Simulation summary

Calculations on the (112̄0) surface plane of Mg₄S₂SeTe (#156) (10.5 Å slab) with DFT (PBEsol) yield an electron affinity of 3.33 eV.
Calculations on the (010) surface plane of Ga₃Al₂As₂Sb₃ (#8) (6.3 Å slab) with DFT (PBEsol) yield an electron affinity of 4.89 eV.
With HSEsol, we obtain for the (100) surface plane of InGaP₂ (#31) (8.0 Å slab) an electron affinity of 3.54 eV.
Calculations on the (010) surface plane of SnGeN₂ (#46) (7.7 Å slab) with HSE06@PBE yield an electron affinity of 3.04 eV.
With r2SCAN meta-GGA, we obtain for the (100) surface of GeSi5 (I-4m2) (3.9 Å film, hydrogen-capped) an electron affinity of 2.85 eV.
With DFT-LDA, we obtain for the (111) surface plane of β-PbF₂ (13.8 Å slab) an electron affinity of 2.97 eV.
Calculations on a (100)-oriented slab of ZrO₂ (around 10 angstroms thick, outermost oxygen swapped out for sulfur) with DFT (PBE) yield an electron affinity of 5.15 eV.
With DFT (PBE), we obtain for the (010) surface plane of Pb₅S₄Te (#12) (4.3 Å slab) an electron affinity of 3.18 eV.
Measurements on SnS2 (2H polytype, hexagonal layered, P-3m1) find an electron affinity of 4.16 eV (single crystal, (001) face, 300 K, IPES and XPS secondary electron cut-off). With PBE0@PBE, we obtain for the (001) surface plane of SnS₂ (#227) (13.2 Å slab) an electron affinity of 4.61 eV.
With DFT (PBEsol), we obtain for the (11-20) surface of PtSeTe (P3m1) (3.9 Å film) (remark: doubtful) an electron affinity of 4.05 eV.
Calculations on the (112̄0) surface plane of InGaAlAs₃ (#156) (6.2 Å slab) with DFT (PBEsol) yield an electron affinity of 4.85 eV.
Calculations on the V_Se[0] defect (next to 3 Bi and 3 Sb) in a sheet of BiSbSe₃ (35-atom simulation cell) with revTPSS (remark: doubtful) yield an electron affinity of 4.70 eV.
Calculations on the (010) surface plane of MgSiP₂ (#33) (8.1 Å slab) with r2SCAN+rVV10 yield an electron affinity of 4.02 eV.
With r2SCAN+D3(BJ), we obtain for the (112̄0) surface plane of BeGePAs (#160) (9.4 Å slab) an electron affinity of 5.05 eV.
Calculations on the (101̄0) surface plane of KAlMo₂O₈ (#164) (9.7 Å slab) with DFT (PBE) (remark: doubtful: the cell isn't fully relaxed) yield an electron affinity of 5.76 eV.
Experimentally, Mn2V2O7 (phase not stated) has an electron affinity of 3.9 eV (intrinsically n-doped film, UPS and optical gap). With PBE+U, we obtain for the (110) surface plane of thortveitite-type Mn₂V₂O₇ (15.3 Å slab) an electron affinity of 4.49 eV.